Calculated properties

Within LDA+U, tetragonal La2TiNiO6 (P4/mmm) (remark: doubtful) is found to have a largest spin moment on one atom of 1.703 μB. As measured, La2TiNiO6 (P21/c) has an ordered moment of 2.05 μB (for Ni, 1.5 K, neutron powder diffraction).